Calculated properties

[PET-MAD-S 1.6 (machine-learned potential)] CsCl-type ZrRu, under biaxial strain of +1.5% in the (001) plane: elastic strain energy = 8.436 meV per atom, mean in-plane stress (negative in compression) = 5.116 GPa
[PBEsol] CaAs2O6 (P-31m): mass density = 4.544 g/cm³, average nearest-neighbor distance = 1.909 Å, a-axis length = 4.870 Å, cell parameter along the c axis = 5.086 Å, ⟨dNN⟩ (As site, 6-fold coordination) = 1.851 Å; vs lab value: a = 4.826, c = 5.082 Å (powder X-ray diffraction)
[HSE06] SnGeSi4 (I-4m2), +4.5% (001) biaxial strain, out-of-plane dimension fixed: calculated lowest direct band-gap energy E_dir = 0.687 eV
[PBEsol+U] zinc silicon nitride (P3m1) (remark: without LO-TO splitting): ω_max(Γ) = 991 cm⁻¹
[PBEsol] Ge5Si (I-4m2): GH = 51.94 GPa, aggregate Young's modulus Y (VRH) = 125.7 GPa, elastic stiffness constant C11 = 149.9 GPa, elastic stiffness constant C12 = 21.11 GPa, elastic stiffness constant C13 = 46.57 GPa
[RPBE] Al2BSb3 (I-4m2): average volume per atom = 26.7 A^3/atom
[PBEsol+D3(BJ)] Al3NP2 (P3m1), +0.8% biaxial strain in the (11-20) plane: average volume per atom = 16.8 A^3/atom
[r2SCAN] L12 TiPt3 (Pm-3m): wavenumber of the lowest-lying optical phonon at the Brillouin zone centre (negative if imaginary) = 100.2 cm⁻¹
[PBE] Cd2ZnSeTe2 (I-4m2): average volume per atom = 31.5 A^3/atom
[r2SCAN] rock-salt cadmium oxide, 4 GPa: a-axis length = 4.666 Å, mass density = 8.394 g/cm³, average nearest-neighbor distance = 2.333 Å, shortest Cd–X distance (X in the first shell) = 2.333 Å, d_max from Cd to its first coordination shell = 2.333 Å, dilatation ΔV/V = -2.505 %; vs lab value: CdO (cubic, Fm-3m) at ambient pressure: a = 4.695 Å, density = 8150 kg/m³ (298 K)
[PBE] TiW2 (P-3m1): average volume per atom = 16.1 A^3/atom
[rev-vdW-DF2] TiGa (Pm-3m): average volume per atom = 15.6 A^3/atom